Crystal, Symmetry, System, Functional, Remark, Result, lab value
ordered Ge3.5Si2.5C, "R3m, No. 160", -, MACE-MPA-0 (machine-learned potential), -, bulk modulus 81 GPa, -
ordered SnPtS1.5Se2.5, "P3m1, No. 156", "neutral platinum vacancy (next to 6 Se), simulation box of 48 atoms", r²SCAN+rVV10, -, calculated widest gap near the Fermi level 0.642 eV; calculated gap between filled and empty levels 0.000 eV, -
InGa5P6, "P-4m2, No. 115", "neutral interstitial copper, 24-atom supercell, referenced to the pure elements", GAM, doubtful: it includes the strain energy of another functional's geometry, formation energy 2.5 eV, -
double perovskite Ca2OsInO6, -, "neutral oxygen vacancy (next to 1 Ca, 1 In and 1 Os), simulation box of 40 atoms", DFT-LDA, not the ground state, net spin moment of the cell 11.95 μB; largest spin moment on one atom 1.881 μB, -
BaPbVO4, Cmcm, -, r²SCAN+rVV10, -, density of states within about 0.4 eV of the Fermi level 0.298 states/eV per atom; spin polarisation near the Fermi level 97.19 %; largest spin moment on one atom 0.891 μB, -
Y2SbTe (11-20), "R-3m, No. 166", d_slab = 8.6 Å, r2SCAN meta-GGA, -, density of states within about 0.2 eV of the Fermi level 0.614 states/eV per atom, -
VRu3, P63/mmc, "(0001) surface, 6.3 Å film", HSE06 hybrid DFT, -, calculated band gap 0.0 eV, -
Co3Cu2Al2 (11-20), "R3m, No. 160", d_slab = 5.2 Å, r2SCAN meta-GGA, -, net magnetic moment 0.8 μB/atom, -
BaSr2Cu, -, "thin film exposing the (11-20) face, film thickness ~9 Å, plane indexed on the ordered lattice", rev-vdW-DF2, -, work function 2.5 eV, -
YScO3, Pnma, -, CAM-B3LYP, -, calculated widest gap near the Fermi level 9.570 eV; calculated gap between filled and empty levels 9.570 eV, "YScO3 (phase not stated): band gap = 5.8 eV (film, co-sputtered on Ge)"
Hf4TaN4 (100), "I4/m, No. 87", d_slab = 14.0 Å, HSE06 hybrid DFT, doubtful: it includes the strain energy of another functional's geometry, surface energy 2.3 J/m2, -
Ta3V7Ge6, "P-62m, No. 189", "carbon substituting for germanium (next to 2 Ge, 2 Ta and 7 V), substitution level 1/12", r2SCAN meta-GGA, -, density of states within about 0.4 eV of the Fermi level 0.599 states/eV per atom, -
K3TaNb2O9, "Pm, No. 6", "neutral niobium vacancy (site 1 of 2), simulation box of 30 atoms", r²SCANh, -, calculated widest gap near the Fermi level 0.933 eV; calculated gap between filled and empty levels 0.000 eV; net spin moment of the cell 5 μB; largest spin moment on one atom 1.060 μB, -
MnNi3Ga, -, "thin film exposing the (110) face, ≈8-Å-thick layer with the outermost Ni substituted by Au, indices in the ordered crystal's lattice basis", DFT (PBEsol), -, mean distance to the nearest neighbour 2.434 Å; height between the outermost atoms 7.534 Å; distance from a replaced site to the nearest atom of the rest of the film 2.540 Å, -
TiPdSi, P-62m, -, PET-MAD-S 1.6 (machine-learned potential), -, volume 15 Å³/atom, -
Rb2LiAlH6, P-3m1, "neutral O interstitial, 60-atom cell, from the pure elements", MACE-MPA-0+D3(BJ) (machine-learned potential), -, formation energy -4.0 eV, -
rhombohedral holmium oxyfluoride (10-11), -, d_slab = 6.4 Å, MACE-MPA-0+D3(BJ) (machine-learned potential), -, surface energy 1.0 J/m2, -
Al2Ga3P5, Imm2, -, r²SCAN+D3(BJ), -, calculated band gap 1.9 eV, -
ordered In0.5Al0.5As0.25Sb0.75 (11-20), "P3m1, No. 156", d_slab = 8.8 Å, DFT (PBEsol), -, ionization energy 5.0 eV, -
CaLa2CoBi, "P4/mmm, No. 123", "neutral calcium-on-lanthanum antisite defect, 30-atom supercell, referenced to the pure elements", r2SCAN meta-GGA, -, formation energy 0.5 eV, -
SrN6 (010), "Fddd, No. 70", d_slab = 14.4 Å, DFT (PBEsol), -, surface energy 0.3 J/m2, -
Rh5Ge2Si, Pbam, "(100) surface, 5.4 Å film", HSE06 hybrid DFT, -, density of states within about 0.2 eV of the Fermi level 0.516 states/eV per atom, -
rhombohedral bismuth triiodide, "R-3, No. 148", -, r²SCAN+D3(BJ), -, bulk modulus 11 GPa, "bulk modulus = 14 GPa (trigonal layered R-3, synchrotron XRD in diamond anvil cell)"
MnCoS2, "P-4m2, No. 115", "freestanding sheet, 1 layer thick", rev-vdW-DF2, -, work function 5.1 eV, -